Computed values

formula, functional, cell volume per atom [Å³ per atom], experimental value
cubic SrSnO3, GGA-PBEsol, 13, SrSnO3 (Pnma): volume 13.13 Å³/atom (diffraction)